Calculated properties

hybrid DFT (HSE06) predicts that the calcium indium phosphide CaIn2P2 in P63/mmc has a calculated direct gap Eg^dir of 1.29 eV, a density of 4.45 g/cm³ and a formation energy ΔEcp relative to the most competing phases of -56 meV/atom.
DFT (r2SCAN) predicts that the (110) facet of L12 Mn3Ge in Pm-3m has a work function Φ of 4.01 eV.
r2SCAN+U predicts that Pb2MnTeO6 in Fm-3m has a largest local moment of 4.17 μB, a volume magnetization μ0M of 0.00 T and a magnetic energy difference ΔE = E_other − EFM (lowest-energy other order) of -40 meV per magnetic atom.
GW (G₀W₀@HSE06) gives copper aluminium ditelluride in I-42d (start: HSE06) a calculated electronic band gap of 2.44 eV. As measured, CuAlTe2 (I-42d) has a band gap of 2.06 eV.
DFT (r2SCAN) predicts that the barium zinc antimonide Ba2ZnSb2 in Ibam has a heat of formation of -1.08 eV/atom.
DFT (r2SCAN) gives indium(II) telluride in P63/mmc a heat of formation of -0.48 eV/atom. In experiments on InTe (I4/mcm), the formation enthalpy is -17.2 kcal/mol (298 K).
BEEF-vdW, on RPBE's structures predicts that the (001) facet of pentaniobium trisilicide in I4/mcm has an energy of adsorption Ead of hydrogen at the BEEF-vdW level of -0.76 eV, an OH adsorption energy (BEEF-vdW) of -1.64 eV and a BEEF-vdW adsorption energy of H relative to that of OH of 0.89 eV.
a hybrid's calculation of manganese's light (HSE06 ΔSCF on r2SCAN+U's structure, scaled to measurement) gives the lutetium cadmium oxide Lu2CdO4 in Fd-3m a photon energy of Mn(II) emission of 2.549 eV.
DFT (r2SCAN) predicts that the Mg-Ni-In compound MgNiIn4 in I4/mcm has a cell volume per atom of 21.1 A^3/atom.
DFT (r2SCAN) gives the (01-12) surface of Ra3In4O9 in R-3m an IP of 4.04 eV.
r2SCAN+rVV10 gives indium monobismuthide in P4/nmm a magnetic moment per atom of 0.00 Bohr magnetons per atom.
DFT (r2SCAN) predicts that the La-Pt compound LaPt8 in I4/mmm has a shear modulus of 53 GPa and an E-modulus of 147 GPa.
DFT (r2SCAN) predicts that the indium titanium oxide In2Ti2O7 in C2/m has a density of 4.82 g/cm³, a formation energy ΔEcp relative to the most competing phases of 33 meV/atom and a cohesive energy per atom of 5.72 eV/atom.
DFT (r2SCAN) predicts that the copper gallium sulfide Cu3GaS4 in Pmn21 has a bulk modulus B of 87 GPa.
DFT (r2SCAN) predicts that Ca3GeN in Pm-3m (remark: the magnetic order is undecided) has a magnetic moment per atom of 0.11 Bohr magnetons per atom.
DFT (r2SCAN) gives HfGe15Te8Se8 in P1 a density of 5.60 g/cm³, a formation energy ΔEcp relative to the most competing phases of 134 meV/atom and a cohesive energy per atom of 3.35 eV/atom.